Calculated properties

* natisite-type lithium titanosilicate: r²SCAN bulk modulus K 114 GPa
* Li2MnS2 in Ibam: r²SCAN crystallographic density D_x 2.53 g/cc, E_hull (compound itself excluded from the hull) 64 meV/atom, energy of cohesion 3.75 eV atom⁻¹
* CrNa₃O₄ in I-42m, j: 0.2, double counting: following, kelvin: 600: PBEsol+DMFT at 600 K with J = 0.2 eV, paramagnetic E_g (DMFT, paramagnetic) 0.0 eV, maximum persistent local magnetic moment along one axis in the paramagnetic state (DMFT) 0.8 μB, largest single-axis instantaneous local moment from dynamical mean-field theory 1.62 μB
* TcNbB in Pmma: r²SCAN magnetization M 0.00 Bohr magnetons per atom
* lanthanum titanium trioxide in Imma, double counting: following, kelvin: 600: PBEsol+DMFT at 600 K, paramagnetic E_g (DMFT, paramagnetic) 0.0 eV, mass enhancement m*/m from DFT+DMFT 2.3, coefficient of the T-linear electronic heat capacity per formula unit in DMFT 15.2 mJ/(mol K²), maximum persistent local magnetic moment along one axis in the paramagnetic state (DMFT) 0.6 μB, largest single-axis instantaneous local moment from dynamical mean-field theory 1.34 μB; vs measured: LaTiO3 (phase not stated): band gap = 0.2 eV (antiferromagnetic insulating state, below 125 K)
* Na4Fe2O5 in C2/m: r²SCAN magnetization M 0.00 Bohr magnetons per atom
* V₂MnO₅ in P-1: PBE+U (remark: the magnetic order is undecided) maximum local moment m_max 4.08 μB, magnetic polarization J 0.80 T, min(E_non-FM) − E_FM 1 meV per magnetic atom
* YbRbI₃ in Pnma: GGA-PBE magnetization M 0.00 Bohr magnetons per atom
* NiNb3S6 in P6322: GGA-PBE crystallographic density D_x 5.06 g/cc, E_hull (compound itself excluded from the hull) -8 meV/atom, energy of cohesion 5.43 eV atom⁻¹, density of states at the Fermi level 0.41 per eV per atom; vs measured: density = 5.15 g/cm³ (X-ray)
* SmOCl in R-3m: r2SCAN+rVV10 formation energy -3.45 eV atom⁻¹; vs measured: SmOCl (tetragonal, P4/nmm): formation enthalpy = -1000.4 kJ/mol (298 K)
* vanadia in P4/nmm: r²SCAN cell volume per atom 13.0 A^3/atom; vs measured: V2O5 (Pmmn): volume = 12.91 Å³/atom (diffraction)
* RbPdAuCl4 in P-1: r²SCAN formation energy -1.02 eV atom⁻¹
* Lu3TaO7 in C2221: G0W0@r2SCAN min. E_g^dir (G0W0, r2SCAN start) 5.75 eV, minimum direct gap minus fundamental gap from G0W0 on top of r2SCAN 0.13 eV
* mercury chromite in Fd-3m: r²SCAN bulk modulus K 181 GPa
* Sn₄InNbTh₃ in Cmcm: GGA-PBEsol formation energy -0.48 eV atom⁻¹
* AgTaF6 in P42/mcm: GGA-PBE magnetization M 0.00 Bohr magnetons per atom